Simulation summary

We ran HSEsol+SOC on C2H6Hg2O6S2 (space group C2/c) (under 1.5 GPa) and found that its calculated band gap is 4.3 eV. When HfTiNbGa (space group P4mm) is calculated with HSE06, the calculated band gap is 0.0 eV. We ran r2SCANh on Zn2HgCdTe4 (space group Pm) and found that its calculated band gap is 1.3 eV. We ran r2SCAN on Tl4C2SeS5 (space group C2) and found that its calculated band gap is 1.9 eV. When ScHSSe (space group Cmc21) ((010) biaxial strain, ε = +2%) is calculated with HSEsol, the calculated band gap is 2.0 eV. When Ni3Pt3Fe2 (space group Cm) is calculated with HSE06, the calculated band gap is 0.0 eV. When ordered Mg0.5Zn0.5O (space group R-3m) is calculated with HSE06@PBE, the calculated band gap is 4.5 eV. Measurements on Mg0.5Zn0.5O (alloy, P63mc) find a band gap of 4.5 eV (film). We ran r2SCAN on Ag5Mn2Sb (space group I4mm) and found that its calculated band gap is 0.0 eV.